hexagonal zinc telluride (space group No. 186), +1.5% (10-10) biaxial strain | DFT (r2SCAN) | atomic volume: 29.1 Å³/atom [measured: unstrained ZnTe (P63mc): volume = 27.59 Å³/atom (diffraction)]